Within r²SCAN, WSi2N4 in R3m is found to have a bulk modulus of 106 GPa.

Within r²SCAN, Sn3La4GeO14 in #166 is found to have a bulk modulus of 177 GPa.

BiSiBO5 in #144 was studied in r²SCAN, where its bulk modulus equals 136 GPa.

ScAsS in #129 was studied in r²SCAN, where its bulk modulus equals 80 GPa.

Lu2SbSe in #166 was studied in r²SCAN+rVV10, where its bulk modulus equals 79 GPa.

TlKSe in #160 was studied in r²SCAN+rVV10, where its bulk modulus equals 19 GPa.

alpha-bismuth trioxide in #14 was studied in r²SCAN+rVV10, where its bulk modulus equals 68 GPa. As measured, Bi2O3 (P21/c) has a bulk modulus of 85.4 GPa (alpha, monoclinic, powder, 300 K, high-pressure synchrotron XRD).

Within r²SCAN+rVV10, SrBi2Se4 in R-3m is found to have a bulk modulus of 36 GPa.

Sc3Se4 in #221 was studied in r²SCAN+rVV10, where its bulk modulus equals 83 GPa.

TmBO3 in C2/c was studied in r²SCAN, where its bulk modulus equals 190 GPa.

Y2Ir3Si in R-3m was studied in r²SCAN+rVV10, where its bulk modulus equals 193 GPa.

Sn4GeSi3 in #215 was studied in r²SCAN, where its bulk modulus equals 61 GPa.

Within GGA-PBEsol, SnPt2CsGe in #107 is found to have a bulk modulus of 42 GPa.

Tm3O4F in R-3m was studied in r²SCAN, where its bulk modulus equals 163 GPa.

Within r²SCAN+rVV10, zinc-blende aluminium phosphide is found to have a bulk modulus of 92 GPa. When it is measured, the bulk modulus is 95 GPa.

reidite (zirconium orthosilicate) was studied in r²SCAN, where its bulk modulus equals 246 GPa. Experimentally, ZrSiO4 (zircon, I41/amd) has a bulk modulus of 223.9 GPa (298 K, adiabatic).

Within r²SCAN+rVV10, La4RuN5 in Immm is found to have a bulk modulus of 147 GPa.

Within r²SCAN, Nb3C2H in #71 is found to have a bulk modulus of 255 GPa.

Within r²SCAN+rVV10, GeRuS in #31 is found to have a bulk modulus of 158 GPa.

Within r²SCAN, MoBe2C2 in P63/mmc is found to have a bulk modulus of 277 GPa.

Within r²SCAN, Ti12ZnMgLi2N16 in #123 is found to have a bulk modulus of 270 GPa.

bismuth pyrotitanate (Bi2Ti2O7) in #4 was studied in r²SCAN+U, where its bulk modulus equals 92 GPa.

Sc2LuNdO6 in #11 was studied in r²SCAN, where its bulk modulus equals 178 GPa.

Within r²SCAN, Ta2HfMg3Nd2La2Ba2O18 in #14 is found to have a bulk modulus of 142 GPa.